Compound; Symmetry; Case; Theory; V/N [Å^3/atom]; measured
rhombohedral ordered Sr1.5Ca0.5Pt3Cu; R3m, No. 160; -; PET-OMat-S (machine-learned potential); 20; -
cubic Zr6AgIn; Pm-3, No. 200; -; r2SCAN+SOC; 22; -
orthorhombic PtBiTe; Pmn2_1, No. 31; -; BLYP; 29; -
orthorhombic gallium(II) oxide; Imm2, No. 44; -0.5% axial strain in the [010] direction; MACE-MPA-0 (machine-learned potential); 16; -
monoclinic ordered Hf0.5Zr0.5Br4; P2, No. 3; -; rVV10; 32; -
monoclinic Ba2ZnO2Br2; C2/m, No. 12; -; MACE-MPA-0 (machine-learned potential); 26; -
tetragonal red copper oxide; P4_32_12, No. 96; -; r2SCAN+rVV10; 12; Cu2O (Pn-3m): volume = 12.97 Å³/atom (diffraction)
cubic Si4C3Ge; P-43m, No. 215; biaxially strained by -3% in the (001) plane; r²SCAN; 12; -
monoclinic gallium oxide chloride; P2_1/m, No. 11; -; r2SCAN+D3(BJ); 18; -
trigonal ordered TaSnS3.5Se0.5; P3m1, No. 156; -0.75% axial strain in the [11-20] direction; r2SCAN+D3(BJ); 21; -
tetragonal Ta3CrMo2; P4/mmm, No. 123; -; PET-OMat-S (machine-learned potential); 16; -
monoclinic Ge6S3Se2Te; C2/m, No. 12; -; PBEsol; 21; -
monoclinic ordered Sn0.2Si0.4Ge0.4; Cm, No. 8; under 1.5 GPa; PET-OMAD-S (machine-learned potential); 23; -
Sc2MoN4; Fddd; -; HSE06; 13; -
LaScTa2O8; C2; -; PET-MAD-S 1.6+D3(BJ) (machine-learned potential); 12; -
orthorhombic ordered CdSe0.6Te0.4; Imm2, No. 44; biaxially strained by -0.8% in the (010) plane; r²SCAN; 31; -
tetragonal La4Au3Zn; P4/mmm, No. 123; under 8 GPa; HSE06; 24; -
tetragonal Ag2CoSnS4; I-42m, No. 121; biaxially strained by -1.6% in the (100) plane; PBEsol; 21; -
rhombohedral SrAlGaB2O7; R3, No. 146; biaxially strained by -3% in the (0001) plane; HSE06; 14; -
Cd2Hg3S3Se2; Imm2; -; r²SCAN; 27; -
tetragonal ordered KLiSe0.5Te0.5; P4mm, No. 99; +2.4% axial strain in the [110] direction; HSE06; 28; -
rhombohedral WCo3Si4; R3, No. 146; -; PBEsol; 12; -
tetragonal SrCa4Mg; P4/mmm, No. 123; -; r²SCAN; 41; -
rhombohedral RuNi4; R-3m, No. 166; -; r2SCAN+rVV10; 11; -